Calculations on CsGeBiI6 (P312) with DFT-r2SCAN yield an elastic stiffness constant C33 of 8.86 GPa, an elastic stiffness constant C44 of 4.01 GPa, a polycrystalline Poisson's ratio ν (Hill average) of 0.333, a longitudinal sound velocity v_l (polycrystalline) of 1.835 km/s, a transverse elastic wave velocity in the polycrystal of 0.918 km/s and a θ_D^el of 82.36 K. With DFT-r2SCAN, we obtain for Ta3Ti3In2 (I4mm) an elastic stiffness constant C33 of 182.4 GPa, an elastic stiffness constant C44 of 94.11 GPa, a polycrystalline Poisson's ratio ν (Hill average) of 0.285, a longitudinal sound velocity v_l (polycrystalline) of 4.686 km/s, a transverse elastic wave velocity in the polycrystal of 2.567 km/s and a θ_D^el of 322.8 K. Calculations on AgCd2AlTe4 (I-42m) with DFT-r2SCAN yield an elastic stiffness constant C33 of 55.81 GPa, an elastic stiffness constant C44 of 21.81 GPa, a polycrystalline Poisson's ratio ν (Hill average) of 0.340, a longitudinal sound velocity v_l (polycrystalline) of 3.433 km/s, a transverse elastic wave velocity in the polycrystal of 1.692 km/s and a θ_D^el of 176.7 K. Calculations on MoPd4 (R-3m) with DFT-HSE06 yield an elastic stiffness constant C33 of 340.4 GPa, an elastic stiffness constant C44 of 56.42 GPa, a polycrystalline Poisson's ratio ν (Hill average) of 0.394, a longitudinal sound velocity v_l (polycrystalline) of 4.726 km/s, a transverse elastic wave velocity in the polycrystal of 1.976 km/s and a θ_D^el of 270.5 K. With DFT-r2SCAN, we obtain for ordered Hf0.5Zr0.5TiNiRu (P-4m2) an elastic stiffness constant C33 of 217.7 GPa, an elastic stiffness constant C44 of 57.47 GPa, a polycrystalline Poisson's ratio ν (Hill average) of 0.390, a longitudinal sound velocity v_l (polycrystalline) of 5.096 km/s, a transverse elastic wave velocity in the polycrystal of 2.168 km/s and a θ_D^el of 293.5 K. With DFT-r2SCAN, we obtain for CoPtRu2Al4 (P4mm) an elastic stiffness constant C33 of 366.0 GPa, an elastic stiffness constant C44 of 118.9 GPa, a polycrystalline Poisson's ratio ν (Hill average) of 0.279, a longitudinal sound velocity v_l (polycrystalline) of 6.273 km/s, a transverse elastic wave velocity in the polycrystal of 3.475 km/s and a θ_D^el of 489.5 K. With DFT-r2SCAN, we obtain for Ta3TiC2Pb2 (P3m1) an elastic stiffness constant C33 of 239.7 GPa, an elastic stiffness constant C44 of 75.60 GPa, a polycrystalline Poisson's ratio ν (Hill average) of 0.290, a longitudinal sound velocity v_l (polycrystalline) of 4.332 km/s, a transverse elastic wave velocity in the polycrystal of 2.354 km/s and a θ_D^el of 309.3 K. With DFT-PBEsol, we obtain for Pb2LaTaO6 (R-3) an elastic stiffness constant C33 of 139.4 GPa, an elastic stiffness constant C44 of 48.58 GPa, a polycrystalline Poisson's ratio ν (Hill average) of 0.328, a longitudinal sound velocity v_l (polycrystalline) of 4.215 km/s, a transverse elastic wave velocity in the polycrystal of 2.134 km/s and a θ_D^el of 287.0 K. Calculations on SrCd4Ge3 (P4/mmm) with DFT-r2SCAN yield an elastic stiffness constant C33 of 76.59 GPa, an elastic stiffness constant C44 of 27.35 GPa, a polycrystalline Poisson's ratio ν (Hill average) of 0.335, a longitudinal sound velocity v_l (polycrystalline) of 3.510 km/s, a transverse elastic wave velocity in the polycrystal of 1.750 km/s and a θ_D^el of 203.6 K. Calculations on MoPt2Al4 (R-3m) (constrained to the CrPt2Al4 lattice) with DFT-PBEsol yield an elastic stiffness constant C33 of 297.6 GPa, an elastic stiffness constant C44 of 70.25 GPa, a polycrystalline Poisson's ratio ν (Hill average) of 0.316, a longitudinal sound velocity v_l (polycrystalline) of 5.598 km/s, a transverse elastic wave velocity in the polycrystal of 2.903 km/s and a θ_D^el of 391.3 K. With DFT (LDA), we obtain for indium(II) sulfide (P-3m1) an elastic stiffness constant C33 of 36.49 GPa, an elastic stiffness constant C44 of 17.96 GPa and a polycrystalline Poisson's ratio ν (Hill average) of 0.259. Calculations on In3Cu2Co2Sb3 (P3m1) with DFT-r2SCAN yield an elastic stiffness constant C33 of 125.5 GPa, an elastic stiffness constant C44 of 46.22 GPa, a polycrystalline Poisson's ratio ν (Hill average) of 0.321, a longitudinal sound velocity v_l (polycrystalline) of 4.096 km/s, a transverse elastic wave velocity in the polycrystal of 2.102 km/s and a θ_D^el of 261.2 K. Calculations on ScRhH6 (R-3m) with DFT-r2SCAN yield an elastic stiffness constant C33 of 157.1 GPa, an elastic stiffness constant C44 of 23.45 GPa, a polycrystalline Poisson's ratio ν (Hill average) of 0.309, a longitudinal sound velocity v_l (polycrystalline) of 5.753 km/s, a transverse elastic wave velocity in the polycrystal of 3.024 km/s and a θ_D^el of 518.7 K. Calculations on ZrRuCoAl (F-43m) with DFT-r2SCAN yield an elastic stiffness constant C33 of 344.5 GPa, an elastic stiffness constant C44 of 103.2 GPa, a polycrystalline Poisson's ratio ν (Hill average) of 0.265, a longitudinal sound velocity v_l (polycrystalline) of 6.512 km/s, a transverse elastic wave velocity in the polycrystal of 3.684 km/s and a θ_D^el of 500.0 K. With AM05, we obtain for α-yttrium sulfofluoride an elastic stiffness constant C33 of 188.2 GPa, an elastic stiffness constant C44 of 60.34 GPa, a polycrystalline Poisson's ratio ν (Hill average) of 0.269, a longitudinal sound velocity v_l (polycrystalline) of 6.365 km/s, a transverse elastic wave velocity in the polycrystal of 3.577 km/s and a θ_D^el of 472.0 K. Calculations on CsNa2SbSe4 (I-42m) with DFT-r2SCAN yield an elastic stiffness constant C33 of 21.79 GPa, an elastic stiffness constant C44 of 6.60 GPa, a polycrystalline Poisson's ratio ν (Hill average) of 0.310, a longitudinal sound velocity v_l (polycrystalline) of 2.802 km/s, a transverse elastic wave velocity in the polycrystal of 1.470 km/s and a θ_D^el of 151.2 K. Calculations on Ni4Zn3 (I4/mmm) with DFT-r2SCAN yield an elastic stiffness constant C33 of 187.3 GPa, an elastic stiffness constant C44 of 86.83 GPa, a polycrystalline Poisson's ratio ν (Hill average) of 0.333, a longitudinal sound velocity v_l (polycrystalline) of 5.189 km/s, a transverse elastic wave velocity in the polycrystal of 2.598 km/s and a θ_D^el of 383.4 K. With DFT-HSE06, we obtain for CdInPS (R3m) an elastic stiffness constant C33 of 116.4 GPa, an elastic stiffness constant C44 of 23.19 GPa, a polycrystalline Poisson's ratio ν (Hill average) of 0.315, a longitudinal sound velocity v_l (polycrystalline) of 4.639 km/s, a transverse elastic wave velocity in the polycrystal of 2.411 km/s and a θ_D^el of 272.5 K. Calculations on scandium(III) oxide (P63/mmc) (constrained to the Ga2O3 lattice) with DFT-r2SCAN yield an elastic stiffness constant C33 of 469.4 GPa, an elastic stiffness constant C44 of 67.87 GPa, a polycrystalline Poisson's ratio ν (Hill average) of 0.413, a longitudinal sound velocity v_l (polycrystalline) of 9.951 km/s, a transverse elastic wave velocity in the polycrystal of 3.824 km/s and a θ_D^el of 594.2 K. Experiment gives Sc2O3 (Ia-3) a longitudinal speed of sound of 8.8 km/s (at room temperature, by ultrasonic pulse-echo, on a polycrystal) and a transverse speed of sound of 4.8 km/s (at room temperature, by ultrasonic pulse-echo, on a polycrystal). Experiment gives unstrained Sc2O3 (Ia-3) a Poisson's ratio of 0.288 (polycrystal, 99.8% dense, ultrasonic pulse-echo). With DFT-r2SCAN, we obtain for BaRu2SbP (I4mm) (constrained to the BaRu2AsP lattice) an elastic stiffness constant C33 of 99.03 GPa, an elastic stiffness constant C44 of 51.49 GPa, a polycrystalline Poisson's ratio ν (Hill average) of 0.303, a longitudinal sound velocity v_l (polycrystalline) of 4.692 km/s, a transverse elastic wave velocity in the polycrystal of 2.492 km/s and a θ_D^el of 302.0 K. With DFT-PBEsol, we obtain for MoCr3Al2C2 (P3m1) an elastic stiffness constant C33 of 373.5 GPa, an elastic stiffness constant C44 of 144.9 GPa, a polycrystalline Poisson's ratio ν (Hill average) of 0.220, a longitudinal sound velocity v_l (polycrystalline) of 8.049 km/s, a transverse elastic wave velocity in the polycrystal of 4.824 km/s and a θ_D^el of 706.4 K. Calculations on RaNiCl6 (R-3m) (constrained to the RaPdCl6 lattice) with DFT-r2SCAN yield an elastic stiffness constant C33 of 62.13 GPa, an elastic stiffness constant C44 of 8.77 GPa, a polycrystalline Poisson's ratio ν (Hill average) of 0.316, a longitudinal sound velocity v_l (polycrystalline) of 2.735 km/s, a transverse elastic wave velocity in the polycrystal of 1.418 km/s and a θ_D^el of 158.6 K. With DFT-PBEsol, we obtain for ordered HgGe0.5Si0.5P2 (I-4) an elastic stiffness constant C33 of 110.0 GPa, an elastic stiffness constant C44 of 53.91 GPa, a polycrystalline Poisson's ratio ν (Hill average) of 0.282, a longitudinal sound velocity v_l (polycrystalline) of 4.712 km/s, a transverse elastic wave velocity in the polycrystal of 2.597 km/s and a θ_D^el of 309.9 K. With DFT-r2SCAN, we obtain for InGa2Al3As6 (P3m1) an elastic stiffness constant C33 of 156.6 GPa, an elastic stiffness constant C44 of 33.60 GPa, a polycrystalline Poisson's ratio ν (Hill average) of 0.256, a Vickers hardness predicted by an empirical model of 6.246 GPa, a longitudinal sound velocity v_l (polycrystalline) of 5.252 km/s and a transverse elastic wave velocity in the polycrystal of 3.006 km/s. Calculations on Mo4Ir (I4/m) with DFT-PBEsol yield an elastic stiffness constant C33 of 333.5 GPa, an elastic stiffness constant C44 of 111.5 GPa, a polycrystalline Poisson's ratio ν (Hill average) of 0.368, a longitudinal sound velocity v_l (polycrystalline) of 5.656 km/s, a transverse elastic wave velocity in the polycrystal of 2.585 km/s and a θ_D^el of 350.8 K. Calculations on RbPbBi (P63mc) with DFT-r2SCAN yield an elastic stiffness constant C33 of 26.48 GPa, an elastic stiffness constant C44 of 12.11 GPa, a polycrystalline Poisson's ratio ν (Hill average) of 0.268, a longitudinal sound velocity v_l (polycrystalline) of 2.249 km/s, a transverse elastic wave velocity in the polycrystal of 1.267 km/s and a θ_D^el of 120.1 K. With DFT-PBEsol, we obtain for RhCu6Pt (P-6m2) an elastic stiffness constant C33 of 317.1 GPa, an elastic stiffness constant C44 of 42.01 GPa, a polycrystalline Poisson's ratio ν (Hill average) of 0.396, a longitudinal sound velocity v_l (polycrystalline) of 4.673 km/s, a transverse elastic wave velocity in the polycrystal of 1.941 km/s and a θ_D^el of 284.2 K. With r2SCAN+D3(BJ), we obtain for ruthenium tetraoxide (I-42m) an elastic stiffness constant C33 of 27.76 GPa, an elastic stiffness constant C44 of 12.73 GPa and a polycrystalline Poisson's ratio ν (Hill average) of 0.211. With DFT-PBEsol, we obtain for Ta3TiV2Pt2 (I4mm) an elastic stiffness constant C33 of 313.0 GPa, an elastic stiffness constant C44 of 72.25 GPa, a polycrystalline Poisson's ratio ν (Hill average) of 0.373, a longitudinal sound velocity v_l (polycrystalline) of 4.590 km/s, a transverse elastic wave velocity in the polycrystal of 2.066 km/s and a θ_D^el of 277.8 K. Calculations on Hf3GeO8 (I-42m) with HISS+SOC yield an elastic stiffness constant C33 of 385.0 GPa, an elastic stiffness constant C44 of 17.51 GPa and a polycrystalline Poisson's ratio ν (Hill average) of 0.394. Calculations on Ta8Ru3Mg (P4/mmm) with DFT-r2SCAN yield an elastic stiffness constant C33 of 209.3 GPa, an elastic stiffness constant C44 of 103.1 GPa and a polycrystalline Poisson's ratio ν (Hill average) of 0.366. With GFN1-xTB (tight binding), we obtain for ordered WS0.5Se1.5 (P3m1) an elastic stiffness constant C33 of 77.68 GPa, an elastic stiffness constant C44 of 16.83 GPa and a polycrystalline Poisson's ratio ν (Hill average) of 0.214.